First-principles data

## Ba2Mn2As2N [C2/m]
r2SCAN results
ρ: 6.268 g/cm³
nearest-neighbor distance averaged over all atoms: 2.261 Å
nearest-neighbor distance averaged over Mn atoms: 1.762 Å

## Zr5BSn3 [P63/mcm], Bi substituting for Sn, 1 in 12
OFR2 results
D(E) averaged from about 0.4 eV below to about 0.4 eV above EF: 0.596 states/eV per atom

## PbCO2Cl [C2/m], B on the C site, 1-in-8 replacement
HSE06 results
calculated max. energy gap near EF: 2.271 eV
calculated HOMO-LUMO gap: 2.271 eV
total spin magnetic moment of the cell: 1 Bohr magnetons
largest local spin magnetic moment μ_spin: 0.114 Bohr magnetons

## SiC [R3m], two-dimensional structure, 2 monolayers
HSE06 results
effective mass of electrons: 0.47 mₑ

## Mg4AuCu [I422], Mn on the Cu site, 1-in-4 replacement
LDA results
remark: doubtful
total spin magnetic moment of the cell: 2.983 Bohr magnetons

## Zr6FeGa2 [P-62m], neutral Fe-on-Zr antisite (14-fold site), 27-atom cell, from the pure elements
MACE-MPA-0 (machine-learned potential) results
formation energy: 0.99 eV

## NbReS4 [P-1], two-dimensional structure, 1 monolayer
r²SCAN+D3(BJ) results
cleavage energy: 0.45 J/m²

## HfPt3Pd4 [Immm]
SevenNet-l3i5 (machine-learned potential) results
lowest optical-branch frequency at the BZ center (negative for an imaginary mode): 79.94 cm⁻¹

## Pt5Ni3Si8 [Pm], Ru substituting for Ni (site 1 of 3), 1 in 6
PBEsol results
D(E) averaged from about 0.4 eV below to about 0.4 eV above EF: 0.241 states/eV per atom

## IrCoNi2Al4 [I4mm], neutral Al-on-Ir antisite defect, 32-atom supercell
PBEsol results
D(E) averaged from about 0.4 eV below to about 0.4 eV above EF: 0.484 states/eV per atom

## CdHg4Te5 [Cm], In on the Hg site (site 2 of 2), 1-in-12 replacement
HSE06 results
remark: doubtful
substitution energy E_sub: 0.11 eV

## Ag2AlF5 [Immm]
r2SCAN results
E_f: -2.55 eV atom⁻¹

## W4Ru3Co [Fmmm]
PBEsol+DMFT results
largest long-lived d-shell local moment in the paramagnetic state: 0.202 Bohr magnetons
largest instantaneous d-shell magnetic moment: 1.532 Bohr magnetons
ratio of the quasiparticle effective mass to the band mass: 1.145

## Ba2Se3(010) surface [Cmc2_1], 17.6 Å thick layer
HSE12 results
ionization energy: 4.76 eV

## InGaSb2 [C222], neutral Ga monovacancy (site 1 of 2), 36-atom supercell
r²SCAN+rVV10 results
D(E) averaged from about 0.4 eV below to about 0.4 eV above EF: 0.395 states/eV per atom

## Sr2Pt3PdAl4 [P-4m2], neutral Pt monovacancy (4-fold site), pure-element reservoirs, 30-atom supercell
r²SCAN+D3(BJ) results
formation energy: 2.60 eV

## γ-Nb4N3, Co on the Nb site (5-fold site), 1-in-20 replacement
PET-OMat-S (machine-learned potential) results
substitution energy E_sub: 2.15 eV

## Ca3AgGa3Sn2(10-10) surface [P-62m], 6.3 Å thick layer
PBEsol results
WF: 3.49 eV

## AgAl3 [P4/nmm]
r2SCAN results
lattice parameter along the a axis: 2.860 Å
cell parameter along the c axis: 15.91 Å
ρ: 4.817 g/cm³
nearest-neighbor distance averaged over all atoms: 2.828 Å
shortest interatomic contact: 2.819 Å

## YInO3 [P63cm], La substituting for Y (site 2 of 2), 1 in 6
PBEsol results
calculated max. energy gap near EF: 2.143 eV
calculated HOMO-LUMO gap: 2.143 eV
expt.: undoped YInO3 (P63cm): band gap 3.8 eV (powder, diffuse reflectance edge)

## CaLa2CrO6 [R-3], N on the O site, 1-in-18 replacement
HSE06 results
total spin magnetic moment of the cell: 5 Bohr magnetons
largest local spin magnetic moment μ_spin: 1.782 Bohr magnetons

## Hf2Ni4ZnGa [P-3m1]
PBEsol results
lowest optical-branch frequency at the BZ center (negative for an imaginary mode): 92.51 cm⁻¹

## TiNbW4N6 [Pmm2], S on the N site (site 1 of 4), 1-in-12 replacement
HSE06 results
substitution energy E_sub: 2.32 eV

## SrPt3 [R-3m], neutral Pt monovacancy (site 1 of 3), 36-atom supercell
PBEsol results
D(E) averaged from about 0.4 eV below to about 0.4 eV above EF: 0.602 states/eV per atom

## Tl2PtCl4Br2(101) surface [I4/mmm], 22.8 Å thick layer
r²SCAN+SOC results
remark: doubtful: it includes the strain energy of another functional's geometry
surface formation energy: 0.08 J/m²

## LaNiGa3 [I4mm], Al substituting for Ga (6-fold site), 1 in 15
PBEsol results
D(E) averaged from about 0.4 eV below to about 0.4 eV above EF: 0.503 states/eV per atom

## MgZnSe2 [Cm], Cd on the Zn site (site 1 of 4), 1-in-8 replacement
SevenNet-0 (machine-learned potential) results
substitution energy E_sub: 0.20 eV

## Ti5Mo3N4 [Pmm2], Nb on the Mo site (site 1 of 3), 1-in-6 replacement
PET-MAD-S 1.6 (machine-learned potential) results
substitution energy E_sub: -0.84 eV

## La3CoGaS7 [P6_3], neutral S monovacancy (site 3 of 3), pure-element reservoirs, 24-atom supercell
HSE06 results
formation energy: 2.99 eV

## AgAlO2 [I-42d]
r2SCAN results
lattice parameter along the a axis: 4.981 Å
cell parameter along the c axis: 8.158 Å

## V3Cr2(001) surface [I4/mmm], 7.3 Å thick layer
PBEsol results
D(E) averaged from about 0.2 eV below to about 0.2 eV above EF: 1.160 states/eV per atom

## Mg4TiSiO8 [C2/m], neutral O vacancy (next to 3 Mg and 1 Ti), 28-atom cell, from the pure elements
SevenNet-0 (machine-learned potential) results
formation energy: 6.01 eV